Lattice constant a: calculated and measured

cubic Sb2Pb2O7
- expt.: 10.4 Å (cubic E8_1)
- calculated, PBE: 10.86 Å
- calculated, r2SCAN: 10.72 Å

ThTl3 (Pm-3m)
- expt.: 4.748 Å (L12, 298 K, X-ray powder diffraction)
- expt.: 4.751 Å (L1_2)
- calculated, r2SCAN: 4.802 Å

KYO2 (R-3m)
- expt.: 3.47 Å (α-NaFeO2 type)
- calculated, PBEsol: 3.437 Å
- calculated, PBE: 3.479 Å

pyromorphite (Pb5(PO4)3Cl)
- expt.: 9.95 Å (pyromorphite)
- expt.: 9.976 Å (pyromorphite)
- expt.: 9.97 Å (apatite)
- expt.: 10 Å (pyromorphite)
- calculated, PBE0: 10.11 Å
- calculated, HSE06: 10.12 Å
- calculated, PBE: 10.21 Å

AuCu3-type YTl3 (Pm-3m)
- expt.: 4.68 Å (diffraction)
- expt.: 4.685 Å (diffraction)
- calculated, r2SCAN: 4.733 Å
- calculated, PBEsol: 4.676 Å
- calculated, PBE: 4.779 Å

PbFCl-type EuOCl (P4/nmm)
- expt.: 3.965 Å (PbFCl type)
- expt.: 3.965 Å (diffraction)
- calculated, PBEsol: 3.917 Å

NdRh3B (Pm-3m)
- expt.: 4.21 Å (diffraction)
- expt.: 4.214 Å (polycrystal, powder X-ray diffraction)
- expt.: 4.206 Å (cubic perovskite, powder XRD)
- calculated, PBEsol: 4.183 Å

ZrMn6Ge6 (P6/mmm)
- expt.: 5.155 Å (powder, X-ray diffraction)
- expt.: 5.142 Å (diffraction)
- calculated, PBEsol: 5.047 Å
- calculated, PBE: 5.122 Å

PuP (Fm-3m)
- expt.: 5.651 Å
- expt.: 5.66 Å (rock-salt, 300 K)
- expt.: 5.644 Å (rocksalt, in equilibrium with phosphorus)
- expt.: 5.656 Å (rocksalt, in equilibrium with plutonium)
- calculated, PBEsol: 5.573 Å

rock-salt YbS (Fm-3m)
- expt.: 5.687 Å (NaCl type, 298 K)
- expt.: 5.686 Å (polycrystal, 300 K, X-ray diffraction)
- expt.: 5.677 Å (diffraction)
- calculated, LDA: 5.395 Å
- calculated, PBE0: 5.708 Å
- calculated, PBEsol: 5.46 Å

Tl2CdSnSe4 (I-42m)
- expt.: 8.049 Å (polycrystal, powder X-ray diffraction)
- expt.: 8.048 Å (X-ray diffraction)
- calculated, HSE06: 8.202 Å
- calculated, PBE: 8.261 Å
- calculated, PBEsol: 7.973 Å

2H-AgNiO2 (P63/mmc)
- expt.: 2.939 Å (300 K, neutron powder diffraction)
- calculated, PBE: 2.962 Å
- calculated, PBEsol: 2.899 Å
- calculated, r2SCAN: 2.924 Å